With DFT-PBEsol, we obtain for bismuth substituting for tin (site 2 of 2) in rhombohedral ordered Sn0.25Si0.25Ge0.5 in R3m, #160 (1/8 substitution) a substitution energy E_sub of 0.8 eV.
Calculations on the (110) monoclinic Ru3Ca2O8 surface in C2/m, #12 (5.0-Å-thick slab) with MACE-MPA-0 (machine-learned potential) yield a surface energy of 1.0 J/m².
With PBEsol+DMFT, we obtain for tetragonal BiSn3Ni12 in P4/mmm, #123 a maximum dynamically screened moment of a d shell in the paramagnetic state of 0.077 μ_B and a largest instantaneous d-shell magnetic moment of 0.989 μ_B.
With mBEEF, we obtain for the (110) orthorhombic Ta2CN surface in Cmc21, #36 (8.2-Å-thick slab) (remark: doubtful: it includes the strain energy of another functional's geometry) a surface energy of 2.7 J/m².
With r²SCAN+D3(BJ), we obtain for a neutral molybdenum vacancy defect (site 1 of 4) in rhombohedral ordered MoS1.5Se0.5 in R3m, #160 (periodic cell with 36 atoms) a calculated maximum gap around the Fermi energy of 0.555 eV and a calculated energy separation between the highest filled and lowest empty states of 0.555 eV. As measured, MoS1.5Se0.5 (alloy, P63/mmc) has an optical gap of 1.79 eV (1 layer, photoluminescence).
With WC, we obtain for triclinic SnO2 (tin(IV) oxide) in P1, #1 a calculated maximum gap around the Fermi energy of 2.322 eV and a calculated energy separation between the highest filled and lowest empty states of 2.322 eV. Experimentally, SnO2 (rutile, P42/mnm) has a band gap of 3.7 eV.
Calculations on WRh2Co in Ama2 with DFT-PBEsol yield an a-axis lattice constant of 4.251 Å, a lattice parameter b of 9.232 Å, a c of 5.332 Å, a density of 14.24 g/cm³, an avg. NN distance rNN of 2.586 Å and a minimum nearest-neighbour distance of 2.573 Å.
Calculations on a neutral zirconium vacancy defect (next to 4 S and 2 Se) in triclinic Zr2Hf2S3Se5 in P1, #1 (periodic cell with 24 atoms) with HISS (remark: doubtful: the cell, or its vacuum, may be too small for this result) yield a calculated maximum gap around the Fermi energy of 1.385 eV and a calculated energy separation between the highest filled and lowest empty states of 1.385 eV.
With BEEF-vdW, we obtain for arsenic substituting for tellurium (site 2 of 3) in monoclinic ordered HfS0.5Te1.5 in Pm, #6 (1/12 substitution) a substitution energy E_sub of 0.9 eV.
Calculations on lead substituting for bismuth in orthorhombic BiNbTi6 in Amm2, #38 (1/4 substitution) with PET-OMat-S (machine-learned potential) yield a substitution energy E_sub of 0.2 eV.
Calculations on Au substituting for Pd in Hf4PdGa in P4/mcc (1 in 4) with DFT-PBEsol yield a substitution energy E_sub of 0.3 eV.
Calculations on silicon substituting for arsenic (4-fold site) in monoclinic CuYAs2 in C2/m, #12 (1/16 substitution) with DFT-r2SCAN (remark: doubtful: the cells may differ in a second way, such as a distortion that only some of them made, so their differences needn't come from the stated change) yield a DOS within ~0.4 eV of EF of 0.217 states/eV per atom.
With OFR2, we obtain for a neutral tellurium vacancy defect (site 6 of 7) in rhombohedral Zn4Cd3Te7 in R3m, #160 (42-atom cell, chemical potentials of the pure elements) (remark: doubtful: it includes the strain energy of another functional's geometry) an energy of formation of 2.7 eV.
With optB88-vdW, we obtain for the (110) tetragonal NiNb surface in P4/mmm, #123 (3.8-Å-thick slab) (remark: doubtful: it includes the strain energy of another functional's geometry) a surface energy of 2.3 J/m².
With DFT-PBEsol, we obtain for orthorhombic Sb2SeTe2 in Pnma, #62 an a-axis lattice constant of 9.538 Å, a lattice parameter b of 6.039 Å and a c of 11.56 Å.
Calculations on a neutral Pt vacancy (next to 4 Ge, 4 Pt and 2 Si) in Pt7PdGe3Si5 in Pm (32-atom cell) with DFT-r2SCAN yield a mean radial displacement of the defect's first coordination shell (positive outward) of -0.093 Å and a maximum atomic displacement in the host lattice of 0.267 Å.